- Hf3ZrO8 (space group I-42m), neutral Hf vacancy (site 2 of 2), 24-atom cell: PBEsol (remark: doubtful: the moment doesn't fit the electron count, so bands are partly filled on this k-mesh) total magnetization of the cell 1.895 μB, maximum local spin moment 0.416 μB
- ZnMgO2 (space group No. 12), N_O (next to 3 Mg and 3 Zn), substitution level 1/16: PBEsol theoretical largest gap near E_F 1.907 eV, theoretical HOMO-LUMO gap 0.000 eV [observed: Mg0.5Zn0.5O (alloy): band gap = 4.5 eV (film, metastable solid solution)]
- InGaAl2P4 (space group Pm), neutral Al-on-In antisite, 32-atom cell, from the pure elements: PBE (remark: doubtful: it includes the strain energy of another functional's geometry) formation energy E_f -1.12 eV
- Bi4O4TeSe (space group No. 65): SCAN (remark: doubtful: it includes the strain energy of another functional's geometry) energy relative to the composition-weighted average of Bi2O2Se and Bi2O2Te in their I4/mmm forms 7.676 meV per atom
- ScInN2 (space group P4/mmm): PBEsol Voigt–Reuss–Hill shear modulus 120.9 GPa, E_VRH 300.3 GPa, energy relative to the composition-weighted average of ScN and InN in their Fm-3m forms 76.67 meV per atom, Poisson's ratio (Voigt–Reuss–Hill average) 0.242, polycrystalline P-wave velocity 7.367 km/s, polycrystalline shear wave velocity 4.296 km/s
- Al2Ga2InAs5 (space group No. 44): PET-OMAD-S (machine-learned potential) (remark: without LO-TO splitting) top zone-centre optical mode 369 cm⁻¹
- MnP-type NiSi (space group Pnma), (001) surface, 14.0 Å film: r2SCAN E_vac − E_F 4.50 eV [observed: NiSi (Pnma): work function = 4.84 eV (approximate value)]
- B8 BaO, neutral V_O, 36-atom supercell, Ba-rich conditions: r2SCAN+D3(BJ)-ATM formation energy E_f 0.64 eV
- GeSiN2O (space group No. 8): SevenNet-l3i5+D3(BJ) (machine-learned potential) enthalpy of formation -1.13 eV per atom
- δ-GaSe (space group P63mc): PBE0@PBE theoretical direct band gap 2.350 eV [observed: GaSe (P63mc): band gap = 3.5 eV (film, 1 layer, 77 K, scanning tunnelling spectroscopy)]
- Pb2SnCGe2 (space group No. 5): LDA near-Fermi-level density of states (DOS, window half-width ≈ 0.4 eV) 0.251 states/eV per atom
- InScSi2O7 (space group No. 5): WC atomic volume 11.8 Å^3/atom